According to GGA-PBEsol, MgO3Zn2 in P6_3mc (uniaxial [1-100] strain of +1.6%) has a calculated energy band gap of 1.26 eV. Experimentally, MgO3Zn2 (alloy, P63mc) has a band gap of 3.99 eV (film, optical transmission).
At the HSE level, MoV3O8 in C2/m (-1.5% biaxial strain in the (001) plane) shows a calculated energy band gap of 0.00 eV.
At the HSE06@PBE level, Cl4Zr in P2/c ((001) in-plane biaxial strain of -2.4%) shows a calculated energy band gap of 5.13 eV.
At the PBE0@PBE level, ClRe3S4 in P-1 ((001) in-plane biaxial strain of -3%) shows a calculated energy band gap of 2.26 eV.
According to LDA, GeTa in F-43m (at 4 GPa) has a calculated energy band gap of 0.00 eV.
According to PBE+D3(BJ), KSrI3 in Pm-3m (at 1.5 GPa) has a calculated energy band gap of 3.22 eV.
At the LDA level, ordered SnS1.5Se0.5 in Pm ((100) in-plane biaxial strain of +1%) shows a calculated energy band gap of 0.73 eV.
According to GW (G0W0@PBE), zinc-blende InP in F-43m (+2.4% uniaxial strain along [001]) has a calculated energy band gap of 1.06 eV. Experimentally, unstrained InP (cubic (-43m), F-43m) has a band gap of 1.35 eV.